{"formula": "trigonal Mg₃Nb₆O₁₁", "sg": "P3̄m1", "xc": "r²SCAN+rVV10", "shear modulus [GPa]": 95, "Young's modulus [GPa]": 246}
{"formula": "monoclinic Fe₃NiAs₄", "sg": "Pm", "xc": "r2SCAN meta-GGA", "formation energy [eV/atom]": -0.1}
{"formula": "monoclinic CoAs₂", "xc": "r2SCAN meta-GGA", "electronic permittivity by r2SCAN": 27.39}
{"formula": "orthorhombic Rb₂Zn₃S₄", "sg": "Ibam", "xc": "Boltzmann equation in r²SCAN", "share of the lattice thermal conductivity that is tunnelling between modes at 300 K by the Boltzmann equation in r2SCAN [%]": 12.83, "ratio of the best direction's lattice thermal conductivity to the worst's at 300 K by the Boltzmann equation in r2SCAN": 1.70, "lattice thermal conductivity in its worst direction at 300 K by the Boltzmann equation in r2SCAN [W/(m K)]": 1.06, "mean width of the phonons, as a share of their frequency, at 300 K by the Boltzmann equation in r2SCAN [%]": 3.21, "mean lattice thermal conductivity at 300 K by the Boltzmann equation in r2SCAN [W/(m K)]": 1.47, "mean lattice thermal conductivity in r2SCAN at 300 K in grains of 20 nm [W/(m K)]": 0.883}
{"formula": "SrAs2O6", "sg": "P63/mcm", "xc": "HSE06 hybrid DFT", "computed band gap [eV]": 5.6}
{"formula": "orthorhombic SiSe", "sg": "Cmc2₁", "xc": "r²SCAN+rVV10", "lattice thermal conductivity along a at 300 K by the Boltzmann equation in r2SCAN [W/(m K)]": 16.96, "lattice thermal conductivity along b at 300 K by the Boltzmann equation in r2SCAN [W/(m K)]": 1.25, "lattice thermal conductivity along c at 300 K by the Boltzmann equation in r2SCAN [W/(m K)]": 13.82, "free path beyond which half of the heat is carried at 300 K by the Boltzmann equation in r2SCAN [nm]": 26.4, "mean lattice thermal conductivity with one isotope of each element at 300 K by the Boltzmann equation in r2SCAN [W/(m K)]": 11.06, "share of the heat-carrying phonons' scattering that is by four-phonon collisions at 300 K by the Boltzmann equation in r2SCAN [%]": 16.0}
{"formula": "Sc2BC2", "sg": "I4/mmm", "xc": "phonons alone in r²SCAN, at 300 K", "mean free path of electrons at 300 K in r2SCAN, with any correction for spin-orbit coupling [nm]": 8.0, "phonon-limited resistivity at 300 K in r2SCAN, with any correction for spin-orbit coupling [μΩ cm]": 20.25}
{"formula": "blossite (Cu₂V₂O₇)", "expt.": "density 3.969 g/cm³ (α, single crystal, measured density)", "xc": "r2SCAN meta-GGA", "density [g/cm³]": 4.03, "energy above competing phases [meV/atom]": 8, "cohesive energy [eV/atom]": 5.25}
{"formula": "B2 ScAl", "sg": "Pm3̄m", "xc": "phonons alone in r²SCAN, at 300 K", "mean free path of electrons at 300 K in r2SCAN, with any correction for spin-orbit coupling [nm]": 13.7, "phonon-limited resistivity at 300 K in r2SCAN, with any correction for spin-orbit coupling [μΩ cm]": 14.64}
{"formula": "hexagonal CaAg₂Zn₃", "sg": "P6/mmm", "xc": "r2SCAN meta-GGA", "phonon-limited resistivity at 300 K along the best direction in r2SCAN [μΩ cm]": 9.19, "ratio of the highest to the lowest resistivity by direction in r2SCAN": 1.69, "phonon-limited resistivity at 77 K by Ziman's formula in r2SCAN [μΩ cm]": 2.53, "rise of the phonon-limited resistivity with temperature at 300 K in r2SCAN [% per K]": 0.347, "Drude lifetime of the electrons at 300 K [fs]": 8.5, "plasma energy in r2SCAN [eV]": 6.76}
{"formula": "orthorhombic FeCo₂Sn₃", "sg": "Pmma", "xc": "r²SCAN, Reuss's bound at 300 K", "Reuss bulk modulus at 300 K by r2SCAN [GPa]": 91.8}
{"formula": "tetragonal KAlTe₂", "sg": "I4/mcm", "xc": "B3LYP", "static dielectric constant": 10}
{"formula": "orthorhombic SiTe", "sg": "Pnma", "case": "(101) surface plane", "xc": "r²SCAN+rVV10", "surface energy [J/m2]": 0.2}
{"formula": "cubic BaSrZrNbO₆", "sg": "F4̄3m", "xc": "r2SCAN meta-GGA", "bulk modulus [GPa]": 175}
{"formula": "tetragonal BaPtGaSn₂", "sg": "I4mm", "xc": "r2SCAN meta-GGA", "density [g/cm³]": 8.38, "energy above competing phases [meV/atom]": -8, "states at Fermi level [per eV per atom]": 0.30}
{"formula": "tetragonal ZnMo₈O₁₀", "sg": "I4₁md", "xc": "r2SCAN meta-GGA", "shear modulus [GPa]": 94, "Young's modulus [GPa]": 248}
{"formula": "La₂Ti₂O₇ pyrochlore", "expt.": "La2Ti2O7 (P21): optical gap 4.05 eV (from a Tauc plot, at an unstated temperature, by diffuse reflectance, on a powder)", "xc": "HSE06 hybrid DFT", "computed band gap [eV]": 4.4}
{"formula": "cubic TbHoFe₄", "sg": "F4̄3m", "case": "j: 1.1, double counting: fixed, bands: r2scan, kelvin: 600, wavelength: 5000", "xc": "r²SCAN+DMFT at 600 K with J = 1.1 eV and a fixed double counting", "remark": "4f levels left out", "paramagnet's gap in DMFT's optics [eV]": 0.0, "reflectance at 5000 nm by DMFT [%]": 84, "absorption coefficient at 5000 nm by DMFT [per μm]": 27.8, "weight of the conductivity under 0.5 eV by DMFT, as a share of the bands' [%]": 99, "solar absorptance of a metal's flat surface by DMFT [%]": 36.3, "daylight transmittance of a metal's 10 nm film by DMFT [%]": 20}
{"formula": "B32 LiIn", "expt.": "density 5.158 g/cm³ (single crystal, 293 K)", "xc": "r2SCAN meta-GGA", "density [g/cm³]": 5.07, "energy above competing phases [meV/atom]": 12, "cohesive energy [eV/atom]": 2.35, "states at Fermi level [per eV per atom]": 0.16}
{"formula": "trigonal ZnHfN₂", "sg": "P3m1", "xc": "AMSET without the carriers' screening of phonons (r²SCAN's bands fitted to HSE06's, with spin-orbit coupling)", "share of polar phonons in the pure crystal's scattering of electrons at 600 K [%]": 90, "ratio of the best axis's peak power factor with electrons at 600 K by AMSET to the worst axis's at that doping": 6.7, "peak power factor with electrons at 600 K by AMSET along the best axis [μW/(cm K²)]": 35.4, "conductivity with 10¹⁹ electrons per cm³ at 600 K by AMSET [S/cm]": 13, "mobility with 10¹⁹ electrons per cm³ at 600 K by AMSET [cm²/(V s)]": 8}
{"formula": "cubic Ni₂ZnAl", "sg": "Fm3̄m", "xc": "r2SCAN meta-GGA", "net magnetic moment [μB/atom]": 0.0}
{"formula": "Sb3Se2", "sg": "C2/m", "xc": "r²SCAN+rVV10", "net magnetic moment [μB/atom]": 0.0}
{"formula": "B2 MnNi", "sg": "Pm3̄m", "case": "(210) surface plane", "xc": "r2SCAN meta-GGA", "work function [eV]": 4.2}
{"formula": "tetragonal Th₄SbTe₃", "sg": "P4/mmm", "xc": "r²SCAN+rVV10", "volume [Å³/atom]": 28}
{"formula": "tetragonal Li₃Pd₄Te", "sg": "I4/mmm", "xc": "r²SCAN+rVV10", "volume [Å³/atom]": 14}
{"formula": "hexagonal BaRh₆B₄", "sg": "P6/mmm", "xc": "r2SCAN meta-GGA", "volume [Å³/atom]": 14}
{"formula": "SrRhSn3", "sg": "I4mm", "xc": "the bands' velocities (r²SCAN, with PBEsol's spin-orbit correction)", "plasma energy in r2SCAN, with any correction for spin-orbit coupling [eV]": 3.83}
{"formula": "orthorhombic Zr₂SnO₅", "sg": "Cmmm", "xc": "HSE06 hybrid DFT", "formation energy [eV/atom]": -2.8}
{"formula": "tetragonal ZnInGaSe₄", "sg": "I4̄", "case": "(101) surface plane", "xc": "r2SCAN meta-GGA", "remark": "may be polar", "surface energy [J/m2]": 0.5}
{"formula": "orthorhombic GeS", "sg": "Pnma", "xc": "HSE06+D3", "net magnetic moment [μB/atom]": 0.0}
{"formula": "cubic Ba₂GdRuO₆", "sg": "Fm3̄m", "xc": "r2SCAN meta-GGA", "computed band gap [eV]": 0.9}
{"formula": "rhombohedral Nd₆IrO₁₂", "sg": "R3̄", "xc": "r2SCAN meta-GGA", "highest vibration at Γ, without the longitudinal shift [cm⁻¹]": 678}